Calculated properties

Compound, Space group, System, Functional, Remark, V/N [Å3/atom], observed
CuInO2, P63/mmc, -, revPBE, -, 14.8, CuInO2 (R-3m): volume 13.60 Å³/atom (diffraction)
fluorite CdF2, -, -, DFT (LDA), -, 12.3, volume 13.03 Å³/atom (diffraction)
TaSbS5, "I4mm, No. 107", -, DFT-PBEsol, -, 32.9, -
ZnSe, "P3m1, No. 156", -, SevenNet-l3i5 (machine-learned potential), -, 23.7, ZnSe (F-43m): volume 22.76 Å³/atom (diffraction)
Y3Sc2GaN6, "Cm, No. 8", -, SevenNet-0 (machine-learned potential), -, 13.1, -
GaAlB2As4, Pmm2, -, DFT (LDA), -, 20.4, -
TiSe2, "P4_2/nmc, No. 137", 8 GPa, PET-MAD-S 1.6 (machine-learned potential), -, 20.1, TiSe2 (P-3m1) at ambient pressure: volume 21.60 Å³/atom (diffraction)
ordered Hg0.75Zn0.25Te, "P-4m2, No. 115", -, Stillinger-Weber (force field), -, 32.3, -
Mg8S7Se, P3m1, -1% uniaxial strain along [1-100], SevenNet-l3i5 (machine-learned potential), -, 23.5, -
CuSbPCl, "P3m1, No. 156", -, PET-MAD-S 1.6+D3(BJ) (machine-learned potential), -, 20.8, -
ordered Sn0.5Ge0.5, "I-4m2, No. 119", 4 GPa, DFT-PBE, -, 22.5, -
Ti3Ta2Nb2N7, "R3m, No. 160", 3 GPa, DFT-PBE, -, 10.2, -
Ba2OsAlO6, "Fm-3m, No. 225", -, MACE-MPA-0 (machine-learned potential), not the ground state, 12.8, -
Hf2ZrTiO8, C222, -0.8% uniaxial strain along [001], PET-OMAD-S (machine-learned potential), -, 13.3, -
WO2, "Pa-3, No. 205", -, DFT-r2SCAN, -, 10.2, WO2 (P21/c): volume 11.09 Å³/atom (diffraction)
wurtzite BeS, P63mc, -, DFT-PBEsol, -, 14.2, -
MnCoPd3Ni3, "P-4m2, No. 115", (001) in-plane biaxial strain of -1%, DFT-r2SCAN, -, 12.7, -
TaVSi4, P2, -1% biaxial strain in the (100) plane, PET-OMAD-S (machine-learned potential), -, 13.2, -
BePbAs2, "R3m, No. 160", -, DFT (LDA), -, 22.8, -
Sr2RhO4, "I4/mmm, No. 139", 6 GPa, DFT-PBE, -, 13.4, -
CuPt, P4/mmm, at 1.5 GPa, MEAM (force field), -, 13.4, -
SrPtSb, "P-6m2, No. 187", -, DFT-PBEsol, -, 26.1, -
SnWSe4, P2/m, -, DFT (LDA), -, 22.9, -
V5B2Si, "I4/mcm, No. 140", -, PET-OMat-S (machine-learned potential), -, 11.2, volume 11.38 Å³/atom (diffraction)
MgMn5S3Se3, "P3m1, No. 156", -, DFT-PBE, -, 24.3, -
cubic perovskite KNbO3, -, -, r²SCAN+D3(BJ)-ATM, -, 12.7, KNbO3 (P4mm): volume 12.98 Å³/atom (diffraction)
In4Al2N4AsP, "Cm, No. 8", +2% strain applied along the [010] axis, DFT-r2SCAN, -, 17.3, -
RuCoNi2Si8, "Cmmm, No. 65", (001) in-plane biaxial strain of +1.5%, PET-OMat-S (machine-learned potential), -, 13.8, -
TlNa2AgO2, I4mm, -, DFT-PBE, -, 18.6, -
HoMn4Fe2Al6, "Immm, No. 71", -, DFT-PBE, -, 14.3, -
Ni2AsBr, "P-6m2, No. 187", 10 GPa, DFT-PBE, -, 15.1, -
RbMg2AsSe, "I-4m2, No. 119", (001) in-plane biaxial strain of -1.5%, DFT-r2SCAN, -, 31.3, -